In experiments on bulk GeO2 (rutile, P42/mnm), the optical gap is 5.35 eV (direct-allowed transition). Within LAK, the rutile germanium(IV) oxide (100) surface (8.9 Å thin film) is found to have a calculated band gap of 3.2 eV.

the Ge₃SSeTe (11-20) surface (P3m1, trigonal) (7.9 Å thin film) was studied in HSE06 hybrid DFT, where its calculated band gap equals 1.1 eV.

Within GFN1-xTB (tight binding), ordered AgBr₀.₅Cl₀.₅ (P4/mmm, tetragonal) is found to have a calculated band gap of 1.6 eV.

As measured, W0.5Mo0.5S2 (alloy, P63/mmc) has a band gap of 2.2 eV (1 layer, 300 K, scanning tunnelling spectroscopy). Within HSE06@PBE, a nanosheet of ordered W₀.₅Mo₀.₅S₂ (Pmma, orthorhombic) (2 layers thick) is found to have a calculated band gap of 1.8 eV.

Within HSE06@PBE, the (111) surface of SnF2 (Fm-3m) (13.4 Å film) is found to have a calculated band gap of 4.6 eV.

A (100) film of TiAl3 (about 10 Å thick, with Co for the outermost Al) was studied in GGA-PBE, where its calculated band gap equals 0.0 eV.

Experiment gives bulk CsI3 (Pnma) a band gap of 1.79 eV (single crystal). The (001) surface of CsI3 (Pnma) (10.1 Å film) was studied in HSE06@PBE, where its calculated band gap equals 2.8 eV.

Within revPBE, NbW3O8 (C222) is found to have a calculated band gap of 0.0 eV.

CdI2-type iron dibromide (P-3m1, trigonal) was studied in LDA (VWN), where its calculated band gap equals 0.0 eV.

Experimentally, bulk HfO2 (phase not stated) has a band gap of 5.5 eV (approximate). the hafnium(IV) oxide (100) surface (P4₂/nmc, tetragonal) (3.6 Å thin film) was studied in GGA-PBE, where its calculated band gap equals 4.0 eV.

In the lab, bulk ZrSiS (tetragonal layered, P4/nmm) shows a band gap of 0 eV (metallic, no gap). Within GGA-PBE, the zirconium silicon sulfide (100) surface (P4/nmm, tetragonal) (7.0 Å thin film) is found to have a calculated band gap of 0.0 eV.

Within HSE06@PBE, the GaAlSe₃ (010) surface (Cc, monoclinic) (6.8 Å thin film) is found to have a calculated band gap of 2.3 eV.

As measured, MgSe (zinc blende, F-43m) has a band gap of 4.05 eV (300 K). rock-salt magnesium selenide (Fm-3m, cubic) was studied in GW (G0W0@PBEsol), where its calculated band gap equals 2.8 eV.

Experimentally, Si (Fd-3m) has a band gap of 1.12 eV (adamantine, 300 K). Within GGA-PBE, diamond cubic elemental silicon (Fd-3m, cubic) is found to have a calculated band gap of 0.6 eV.

the Li₂AgSb (100) surface (Cmcm, orthorhombic) (8.1 Å thin film) was studied in HSE06@PBE, where its calculated band gap equals 0.8 eV.

Li₂Pd₄BiAsO₈ (P4mm, tetragonal) was studied in r2SCAN meta-GGA, where its calculated band gap equals 0.8 eV.

Within GGA-PBEsol, Ta3As2P (Cmcm) is found to have a calculated band gap of 0.0 eV.

In the lab, InSe (P-6m2) shows a band gap of 1.31 eV (4 K, near-band-edge photoluminescence peak). Within PBE0@PBE, epsilon-InSe (P-6m2) is found to have a calculated band gap of 1.6 eV.

A nanosheet of ordered WTe₀.₇₅S₁.₂₅ was studied in GGA-PBE, where its calculated band gap equals 0.0 eV.

CsLiS (P6₃/mmc, hexagonal) was studied in r2SCAN meta-GGA, where its calculated band gap equals 2.7 eV.

ordered Zn₀.₅Cd₀.₅SiBi₂ (I-4, tetragonal) was studied in GGA-PBEsol, where its calculated band gap equals 0.0 eV.

Measurements on bulk CdCl2 (R-3m) find a band gap of 6.4 eV (single crystal, near-normal-incidence reflectance). A nanosheet of cadmium dichloride (R-3m, rhombohedral) (3 layers thick) was studied in PBE0@PBE, where its calculated band gap equals 5.7 eV.

Within SCAN, the Cd₃S₂Se (100) surface (Imm2, orthorhombic) (8.4 Å thin film) is found to have a calculated band gap of 1.9 eV.

Within HSE06@PBE, a (111)-oriented slab of calcium difluoride (roughly 13 Å in thickness, outermost F sites occupied by Cl) is found to have a calculated band gap of 6.8 eV.